First-principles data

Compound; Symmetry; System; Functional; Remark; Result; experiment
BiAlO3; P21/m; -; HSE06 hybrid DFT; -; Bi-site bond length averaged over the 6 nearest neighbours 2.398 Å; -
Pb₃SeO₆; R3̄, rhombohedral; -; GGA-PBEsol; -; "direction-averaged hole mass mh (harmonic mean) 0.968 mₑ; VRH shear modulus G 26.55 GPa; aggregate Young's modulus Y (VRH) 72.60 GPa; c11 128.7 GPa; c12 86.31 GPa"; -
Ta₄Nb₅; P3̄m1, trigonal; -; SevenNet-0 (machine-learned potential); -; bulk modulus B 185 GPa; -
SrRhO₃; P6₃/mmc, hexagonal; -; MACE-MPA-0 (machine-learned potential); -; minimum optical phonon frequency ω_min at the Γ point (imaginary modes negative) -117.5 cm-1; -
GaBPAs; R3m; +2.4% biaxial strain in the (0001) plane, other dimensions held; GGA-PBEsol; without LO-TO splitting; highest-frequency Γ mode without LO–TO splitting 699 cm-1; -
thiourea (CH₄N₂S); Pmc2₁, orthorhombic; -; rVV10; -; volume per atom 10.7 Å³ per atom; -
MoIr₃Ni₂; C2/m, monoclinic; -; HSE06 hybrid DFT; -; calculated E_gap 0.00 eV; -
galena (lead sulfide); -; under biaxial strain of +0.5% in the (110) plane; PET-MAD-S 1.6 (machine-learned potential); without LO-TO splitting; highest-frequency Γ mode without LO–TO splitting 75 cm-1; unstrained PbS (Fm-3m): highest zone-centre phonon 65.04 cm⁻¹ (300 K, zone-centre TO phonon)
layered perovskite lanthanum dititanate; P2₁, monoclinic; -; HSE06 hybrid DFT; -; electron effective mass m* 1.52 mₑ; -
TiAu2Zn; P4/mmm; -; WC; doubtful: it includes the strain energy of another functional's geometry; formation energy per atom -0.37 eV per atom; -
Ga₃AsSb₂; Cm, monoclinic; -; HSE06 hybrid DFT; -; calculated E_gap 0.00 eV; -
Ru3Co2Al5; R-3m; at 12 GPa; GGA-PBEsol; -; "optical reflectance for 589 nm light 45.85 %; 589 nm refractive index 3.014; imaginary part of the refractive index at 589 nm 2.481; 193 nm refractive index 2.542; imaginary part of the refractive index at 193 nm 1.448"; -